DFT results

Ga2CO (P3m1, No. 156) by DFT-PBE => electronic density of states near the Fermi level (within about 0.4 eV) 0.105 states/eV per atom
MoSiC2 (P6_3mc, No. 186), arsenic-for-carbon substitution (As_C) (next to 3 Mo and 1 Si), 1 in 16 by r2SCAN+rVV10 (remark: doubtful: the average over energy may be far from the value at the Fermi level itself, and can even change the other way) => electronic density of states near the Fermi level (within about 0.4 eV) 0.399 states/eV per atom
LaCrGe3 (P6_3/mmc, No. 194) by DFT-PBEsol => electronic density of states near the Fermi level (within about 0.4 eV) 0.420 states/eV per atom, spin polarisation of the electronic states near the Fermi level -12.36 %, largest on-site spin moment 1.476 μ_B [experimental value: ordered moment = 1.25 μB (hexagonal BaNiO3-type, for Cr)]
hexagonal rhenium diboride (P6_3/mmc, No. 194), iron-for-rhenium substitution (Fe_Re), 1 in 8 by BLYP => electronic density of states near the Fermi level (within about 0.4 eV) 0.233 states/eV per atom